Calculated properties

TaSiGe [P3112], -0.8% uniaxial strain along [0001] by DFT (r2SCAN) -> cell parameter a 4.882 Å, lattice parameter c 6.596 Å, density ρ 10.31 g cm⁻³, mean distance to the closest neighbouring atom 2.597 Å, shortest Ge–X distance (X in the first shell) 2.585 Å, longest center-to-vertex distance in the Ge coordination polyhedron 2.885 Å
monoclinic MoAs2 [C2/m], under biaxial strain of -2% in the (010) plane by DFT (r2SCAN) -> cell parameter a 8.890 Å, b-axis length 3.379 Å, lattice parameter c 7.589 Å, density ρ 8.214 g cm⁻³, mean distance to the closest neighbouring atom 2.518 Å, shortest Mo–X distance (X in the first shell) 2.552 Å [experiment: MoAs2 (C2/m): a = 9.07, b = 3.3, c = 7.73 Å (powder, X-ray diffraction, on the paper's own axes)]
monoclinic FeCoPd4Ni10 [C2/m] by DFT-PBEsol -> cell parameter a 5.527 Å, b-axis length 14.99 Å, lattice parameter c 5.102 Å, density ρ 9.968 g cm⁻³, mean distance to the closest neighbouring atom 2.455 Å, conventional unit cell angle β 117.3 deg
tetragonal Cu4ZrS4 [I-42m] by DFT (r2SCAN) -> cell parameter a 5.547 Å, lattice parameter c 10.74 Å, density ρ 4.759 g cm⁻³, mean distance to the closest neighbouring atom 2.324 Å